Calculated properties

Within DFT-HSE06, Sr2CaMgZn2N4 [Amm2] is found to have a volume of 16.9 Å³ per atom.

Within HSE06+D3(BJ), hexagonal Sb2Te [P-3m1, No. 164] ((10-10) in-plane biaxial strain of -0.75%) is found to have a volume of 29.4 Å³ per atom.

CdHgZnSe3 [Cm] was studied in r2SCAN+D3(BJ), where its volume equals 26.5 Å³ per atom.

Within MACE-MPA-0 (machine-learned potential), Bi2In2S5O [P1, No. 1] is found to have a volume of 23.9 Å³ per atom.

Within DFT-r2SCAN, InAu2Bi [Pm, No. 6] (under 8 GPa pressure) is found to have a volume of 21.2 Å³ per atom.

LaIn2SbTe6 [Pm, No. 6] was studied in r2SCAN+rVV10, where its volume equals 36.7 Å³ per atom.

Ca3Fe2PbO9 [P-3m1, No. 164] was studied in HSE12s (remark: doubtful: it relaxed to a cell whose proportions differ from the given one's by over 8%), where its volume equals 12.0 Å³ per atom.

Within PBEsol+SOC, TiRhGe [P63/mmc, No. 194] is found to have a volume of 14.4 Å³ per atom.

CoZnSi [P21/m, No. 11] was studied in MACE-MPA-0 (machine-learned potential), where its volume equals 14.0 Å³ per atom.

Cd2Hg3S3Se2 [Imm2, No. 44] ((001) in-plane biaxial strain of +1.2%) was studied in DFT-HSE06, where its volume equals 27.3 Å³ per atom.

YNiHgSi2 [I-4m2, No. 119] was studied in SCAN, where its volume equals 17.0 Å³ per atom.

Within SOGGA, CrCu5 [Cmmm, No. 65] (remark: not the ground state) is found to have a volume of 11.7 Å³ per atom.

In4NAs3 [P3m1, No. 156] was studied in GFN1-xTB (tight binding), where its volume equals 24.8 Å³ per atom.

Cs2CuAuI6 [I4/mmm] was studied in DFT-r2SCAN, where its volume equals 41.3 Å³ per atom.

Within AM05, NaCl [P42/mnm] is found to have a volume of 32.2 Å³ per atom. When NaCl (Fm-3m) is measured, the volume is 22.19 Å³/atom (diffraction).

GeSi8C [R3m] was studied in PET-OMat-S (machine-learned potential), where its volume equals 18.6 Å³ per atom.

Within DFT-r2SCAN, Mg2Cd3S3Te2 [R3m, No. 160] is found to have a volume of 28.2 Å³ per atom.

Zn5S4Te [R3m, No. 160] was studied in Stillinger-Weber (force field), where its volume equals 21.8 Å³ per atom.

TeSe2 [C2, No. 5] was studied in optPBE-vdW, where its volume equals 30.0 Å³ per atom.

Within r2SCAN+rVV10, ScAl2N3 [Imm2, No. 44] is found to have a volume of 11.6 Å³ per atom.

CuAl [P4mm] was studied in DFT-r2SCAN, where its volume equals 13.2 Å³ per atom. Experimentally, CuAl (C2/m) has a volume of 14.03 Å³/atom (diffraction).

Sc3AlN4 [I4/mmm, No. 139] ((001) in-plane biaxial strain of +1%) was studied in mBEEF, where its volume equals 11.0 Å³ per atom.

Within BEEF-vdW, B-Ta2O5 [C2/c] is found to have a volume of 12.4 Å³ per atom. Measurements on Ta2O5 (Pmmm) find a volume of 12.73 Å³/atom (diffraction).

Al3NP2 [P3m1, No. 156] ((0001) in-plane biaxial strain of -3%) was studied in PET-OMat-S+D3(BJ) (machine-learned potential), where its volume equals 16.0 Å³ per atom.